## orthorhombic YScIn2N4 (Pmm2), under uniaxial strain of -1% in the [001] direction
HSE06 results
theoretical band gap: 2.54 eV

## rhombohedral chromium diselenide (R-3m)
HISS results
theoretical band gap: 0.00 eV
experiment: CrSe2 (1H (trigonal prismatic) monolayer, P63/mmc): band gap = 0.75 eV (monolayer, film, nanostructure, scanning tunneling spectroscopy)